Calculated properties

AM05 run on MnNa₂Cl₄ [Pbam], neutral Cl vacancy defect (5-fold site), 28-atom cell finished: total magnetization of the cell = 19 μB, largest on-site spin moment = 4.101 μB
DFT-PBE run on AuBe5-type Ni₅Zr [F-43m], Pd at the Ni position (6-fold site), 20% Pd finished: lattice parameter along the a axis = 6.875 Å, doped-site bond distance d_avg, averaged over the 6 nearest neighbours = 2.471 Å, ΔV_atom/V_atom = 7.667 %
r2SCAN+D3(BJ) run on B3 aluminum arsenide (1 1 0) surface, 14.1 Å film finished: ionization potential = 5.61 eV; vs experimental value: AlAs (F-43m): ionisation energy 6 eV
DFT (LDA) run on TlI (thallium iodide), two-dimensional structure finished: ionization potential = 5.28 eV
DFT-PBEsol run on SiGe5N8 [I-4] finished: mean electronic dielectric constant ε∞ = 5.534, n∞ (orientational average) = 2.353, Δn (ne − no) = -0.003
PET-OMAD-S (machine-learned potential) run on TaNb4N5 [Amm2] finished: formation enthalpy = -1.36 eV atom⁻¹
AM05 run on WTa₃N₄ [P-6m2], vanadium at the Ta position (site 2 of 2), 1 in 12 finished: electronic density of states near the Fermi level (within about 0.4 eV) = 0.273 states/eV per atom
PET-OMat-S+D3(BJ) (machine-learned potential) run on BiSbSeTe₂ [C2/m] finished: lowest optical phonon frequency at Γ (imaginary shown as negative) = 42.53 cm⁻¹
DFT-PBEsol run on SnSiO₄ (0 1 0) surface [P2₁/c], 4.6 Å film finished: ionization potential = 8.11 eV
DFT-PBE run on AlIn₂As₂Sb [Imm2] (remark: doubtful: so small a gap may close between the k-points) finished: theoretical VBM–CBM gap = 0.05 eV
DFT-PBEsol run on MoWN₂ [P-3m1] finished: electronic density of states near the Fermi level (within about 0.4 eV) = 0.445 states/eV per atom
DFT-PBEsol run on BNbS₄ [I4₁/amd] finished: directionally averaged hole effective mass (harmonic mean) = 0.931 m0
MACE-MPA-0+D3(BJ) (machine-learned potential) run on Al₃As₂PO₁₂ [C2] finished: formation enthalpy = -2.39 eV atom⁻¹
DFT-PBE run on hcp hafnium (10-10) surface [P6₃/mmc], 13.9 Å film finished: mean NN distance = 3.097 Å, film thickness measured between the outermost atomic centers = 11.80 Å, shortest interatomic distance = 3.078 Å
DFT-r2SCAN run on Al₂PAs [R3m] finished: theoretical Eg (direct) = 2.628 eV
DFT-r2SCAN run on Cd₄BeSe₂Te₃ (0 1 0) surface [Cm], 4.3 Å film finished: ionization potential = 5.87 eV
DFT-PBEsol run on GeSi₄C (0 1 0) surface [Imm2], 5.4 Å film finished: surface energy per unit area = 1.24 J m⁻²
DFT-PBE run on CoB [Pnma], (001) surface, 5.9 Å film finished: surface energy per unit area = 3.04 J m⁻²
SevenNet-l3i5 (machine-learned potential) run on Zr3TiO8 [I-42m], neutral O vacancy (3-fold site), 24-atom cell, from the pure elements finished: formation enthalpy = 5.79 eV
PET-OMat-S+D3(BJ) (machine-learned potential) run on Sb₄Se₃Te₃ [C2/m], two-dimensional structure, 1 layer finished: formation enthalpy = -0.13 eV atom⁻¹
DFT-PBEsol run on monoclinic HfO2 [P21/c], neutral Hf vacancy, 24-atom cell finished: average nearest-neighbor outward relaxation at the defect site = 0.210 Å, maximum host-atom displacement = 0.672 Å
DFT-PBE run on MoTe2 [P21/m], sheet, 2 layers finished: theoretical VBM–CBM gap = 0.00 eV; vs experimental value: MoTe2 (P21/m): band gap 0.01 eV (film, 1 layer, Arrhenius fit of resistance near charge neutrality)
RPBE run on Al₅Cu, film with its surfaces parallel to the (001) planes, about 13 Å thick ({111} on the underlying cubic axes), with Ga for the outermost Al (remark: doubtful) finished: electronic density of states near the Fermi level (within about 0.2 eV) = 0.337 states/eV per atom
DFT-PBEsol run on Al₅Cu₃Ag₂ (0 1 0) surface [C2/m], 4.1 Å film finished: mean NN distance = 2.535 Å, film thickness measured between the outermost atomic centers = 2.722 Å, shortest interatomic distance = 2.499 Å
DFT (LDA) run on Hf3ZrO8 [Amm2], neutral Hf vacancy (site 1 of 2), 24-atom cell, from the pure elements (remark: doubtful: it includes the strain energy of another functional's geometry) finished: formation enthalpy = 17.98 eV
PET-OMat-S (machine-learned potential) run on FeCo (0 1 0) surface [Cmmm], 4.0 Å film finished: surface energy per unit area = 2.28 J m⁻²
HSE06+D3(BJ)-ATM run on Ruddlesden–Popper TiLaLiO₄ (1 0 0) surface, 5.6 Å film finished: theoretical Eg (direct) = 3.494 eV
DFT-PBE run on Ru₂Nb₃Ta₃C₄ [P-3m1], Ge at the Ru position, 16.7% Ge finished: electronic density of states near the Fermi level (within about 0.4 eV) = 0.517 states/eV per atom
PET-OMat-S (machine-learned potential) run on H₂Al₂SO₃, two-dimensional structure (remark: doubtful: the cell and its end members may not have kept one structure) finished: mixing energy relative to isostructural HAlO₂ and HAlS₂ sheets = 22.49 meV/atom
HSE06@PBE run on Li₂HfF₆ (lithium hexafluorohafnate) [P-31m], (10-10) surface, 17.2 Å film finished: conduction band minimum below the vacuum level = 0.86 eV
DFT (LDA) run on rhombohedral Sb2Te3 [R-3m], sheet, 3 layers finished: conduction band minimum below the vacuum level = 4.65 eV
PET-OMAD-S (machine-learned potential) run on GaAlIn₂Sb₄ [Pm] finished: bulk elastic modulus = 45 GPa